Calculated properties

In24V7PO56 (Fmm2, orthorhombic) by r2SCAN meta-GGA -> total magnetic moment per atom 0.00 μ_B/atom
Mn2RhTi2S8 (C2/m, monoclinic) by r2SCAN meta-GGA -> atomic volume 18.2 Å³ per atom
Zn3BeSe4 (I-42m, tetragonal) by r2SCAN meta-GGA -> shear modulus 35 GPa, tensile modulus 90 GPa
TlBiO3(0001) (R-3, rhombohedral) by r2SCAN meta-GGA -> ionization energy (IE) calculated with a semilocal XC functional 5.67 eV, E_vac − E_CBM (semilocal DFT) 4.05 eV
CdSnSbAs(0 1 0) (Cc, monoclinic) by HSE06, as a correction to r2SCAN+rVV10 -> HSE06 ionisation potential (IP) 4.90 eV, HSE06 electron affinity of the most stable surface 4.53 eV
NaZnAs (P4/nmm, tetragonal) by r2SCAN+rVV10 -> enthalpy of formation -0.54 eV per atom
Ag2SiTe2Se (Cmc2_1, orthorhombic) by r2SCAN+rVV10, without spin-orbit coupling, at 300 K -> electron density-of-states effective mass 0.15 m₀, valence-band DOS effective mass 1.19 m₀
BiIn17Al6O36 (P1) by HSE06 hybrid DFT -> computed band gap including spin-orbit coupling 2.34 eV
Mn4Ta2O9 (P-3c1, trigonal) by r2SCAN+U -> ρ 6.84 g/cm^3, energy relative to the most stable decomposition products -15 meV per atom; vs experiment: density = 6.81 g/cm³ (hexagonal, Mn4Nb2O9 type, X-ray density)
V2ReOs (Fm-3m, cubic) by r2SCAN meta-GGA -> atomic volume 13.7 Å³ per atom
FePd7 (I4/mmm) by r2SCAN meta-GGA -> bulk modulus 185 GPa
YZr3N4(0 2 1) (Cmmm, orthorhombic), slab: large by RPBE -> H adsorption energy (RPBE) -0.09 eV, OH adsorption energy using the revised PBE functional of Hammer, Hansen and Nørskov -1.338 eV, difference in adsorption energy (H minus OH) calculated with the RPBE functional 1.25 eV
ScAlO3 perovskite (Pnma) by PBE0 -> atomic volume 9.2 Å³ per atom; vs experiment: volume = 9.30 Å³/atom (293 K, diffraction)
Pb3SiO5(1 0 0) (P2_1, monoclinic) by r2SCAN meta-GGA -> γ_surf 0.41 J/m^2
K2NiF4-type Ba2ZrS4, neutral S vacancy (V_S) by r2SCAN+rVV10 -> net moment change per monovacancy (ΔM_vac) 0.00 μ_B
AgPdO2 (P2/m, monoclinic) by r2SCAN meta-GGA -> atomic volume 13.2 Å³ per atom
ordered Hg0.5Cd0.5Se (P-4m2, tetragonal) by G0W0 from r2SCAN (with r2SCAN's spin-orbit coupling added) -> computed Eg^dir (G0W0+SOC) 0.48 eV, computed G0W0+SOC direct–fundamental gap difference 0.00 eV
Cu2VO3(PO4) (Cm) by r2SCAN+U+rVV10 -> enthalpy of formation -1.82 eV per atom
Ca2Hg (Pnma, orthorhombic) by r2SCAN+rVV10 -> enthalpy of formation -0.45 eV per atom; vs experiment: formation enthalpy = -120 kJ/mol (298 K, Knudsen effusion mass spectrometry)
Ga2VO4 (Imma) by HSE06 hybrid DFT -> computed Eg (direct) 0.82 eV, ρ 5.81 g/cm^3, energy relative to the most stable decomposition products 58 meV per atom
V8Co (C2/m) by r2SCAN meta-GGA -> shear modulus 43 GPa, tensile modulus 120 GPa
BaZn2O3(0 1 1) (Immm, orthorhombic) by r2SCAN+rVV10 (remark: may be polar) -> γ_surf 2.25 J/m^2
AgCu7Ga8O16(2 0 -1) (C2/m, monoclinic) by r2SCAN meta-GGA -> γ_surf 0.84 J/m^2
CuSbS2 (Pnma, orthorhombic) by the study of doping limits (r2SCAN+rVV10, against HSE06's band edges) -> EC − EF at the n-type doping limit 0.766 eV, lowest Fermi level attainable by p-type doping, referenced to the VBM 0.34 eV
HfCuGe (I4/mmm, tetragonal), ion: Cu, by: vacancy, directions: 1 by a learned potential (on structures that it relaxed and DFT didn't) -> MLIP migration energy for vacancy-mediated Cu diffusion along the most favorable pathway 0.93 eV
ScMoN2 (R-3m) by r2SCAN meta-GGA -> computed band gap Eg 0.00 eV
CdCl2 (R-3m, rhombohedral), spin polarisation off by r2SCAN+rVV10 -> atomic volume 24.7 Å³ per atom; vs experiment: CdCl2 (R-3m): volume = 24.94 Å³/atom (diffraction)
PrNiSi2(1 1 1) (Cmcm, orthorhombic), spin polarisation off by r2SCAN meta-GGA -> work function Φ 3.93 eV
anatase (TiO2), interstitial F atom (F_i) by r2SCAN, against HSE06's band edges -> donor energy level below the bottom of the conduction band 1.45 eV, EA − EV 2.18 eV, trap depth of the deepest defect level, relative to the nearest band edge 1.45 eV
Cu3In3O8 (P2_1/c, monoclinic) by r2SCAN meta-GGA -> enthalpy of formation -1.29 eV per atom
Sr2Pd2Pt2P3 (I-4m2, tetragonal) by r2SCAN meta-GGA -> computed band gap Eg 0.00 eV
BaMg4Si3(1 0 2) (P4/mmm, tetragonal) by r2SCAN meta-GGA -> work function Φ 3.47 eV